Simulation summary

With DFT (PBE), we obtain for zircon-type lutetium orthophosphate(110) [I41/amd, No. 141] (7.2 Å thick film) an E_vac − E_CBM of 2.9 eV. Calculations on the (100) surface of RhCuF8 [Imm2] (6.2 Å film) with r2SCAN+rVV10 yield an E_vac − E_CBM of 8.9 eV. Calculations on orthorhombic ordered Sn0.5Si0.5O2(110) [C2221, No. 20] (10.2 Å thick film) with PW91 (remark: doubtful: it includes the strain energy of another functional's geometry) yield a surface energy σ of 0.5 J/m2. Calculations on the (010) surface of alpha-HGaO2 [Pnma] (4.5 Å film) with DFT-LDA yield an E_vac − E_CBM of 5.9 eV. Calculations on rh-indium sesquioxide(0001) (9.8 Å thick film) with rev-vdW-DF2 yield a calculated energy gap of 1.3 eV. In experiments on bulk In2O3 (corundum (α), R-3c), the optical gap is 3.7 eV. With DFT (PBEsol), we obtain for orthorhombic ZrNbP(001) [Pnma, No. 62] (4.1 Å thick film) a DOS within ~0.2 eV of EF of 0.807 states/eV per atom. Calculations on CdBiO2Br [P21/m] with HSE06@PBE yield a calculated energy gap of 3.5 eV. Experiment gives CdBiO2Br (alloy, I4/mmm) a band gap of 2.76 eV (nanostructure, diffuse reflectance). With RPBE+D3, we obtain for rhombohedral InGaAl2O6 [R3, No. 146] a formation energy from the elements of -2.2 eV/atom. With DFT (PBE), we obtain for hcp nickel(0001) (14.1 Å thick film) a DOS within ~0.2 eV of EF of 1.963 states/eV per atom, a spin polarisation of the electronic states near the Fermi level of -82.61 % and a maximum atom-resolved spin moment of 0.697 μB. With RPBE, we obtain for orthorhombic PtNiGe2(010) [Pmn21, No. 31] (16.7 Å thick film) a work function φ of 4.4 eV. With r2SCAN meta-GGA, we obtain for a neutral Al vacancy defect (site 2 of 3) in monoclinic ordered Ga0.4Al0.6Sb [Cm, No. 8] (30-atom host supercell) (remark: doubtful: the moment doesn't fit the electron count, so bands are partly filled on this k-mesh) a calculated largest eigenvalue gap in the neighborhood of the Fermi level of 0.726 eV and a calculated E_LUMO − E_HOMO of 0.000 eV. Calculations on tetragonal LaIr2As2(100) [P4/nmm, No. 129] (6.5 Å thick film) with PW91 (remark: doubtful) yield a DOS within ~0.2 eV of EF of 0.576 states/eV per atom. Calculations on the (110) surface of TiVN2 [P4/mmm] (8.3 Å film) with DFT (PBEsol) yield a mean nearest-neighbour (NN) spacing of 2.014 Å, a z_max − z_min of the slab's atomic positions of 6.470 Å and a shortest interatomic distance of 1.939 Å. With PET-MAD-S 1.6 (machine-learned potential), we obtain for Au4PbSiP4 [Amm2] (remark: doubtful: the cell and its end members may not have kept one structure) an energy relative to the composition-weighted average of Au2PbP2 and Au2SiP2 in their Cmcm forms of -22.20 meV atom⁻¹. With PBE+D3(BJ), we obtain for neutral antisite Se on the Te sublattice (site 1 of 2) in trigonal W3MoSe6Te2 [P3m1, No. 156] (36-atom host supercell) an average outward breathing displacement of the defect's nearest neighbours of -0.042 Å and a maximum host-atom displacement Δr_max of 0.043 Å. Calculations on orthorhombic Cd3SeS2(110) [Cmc21, No. 36] (12.6 Å thick film) with HSE06@PBE yield an E_vac − E_CBM of 4.2 eV.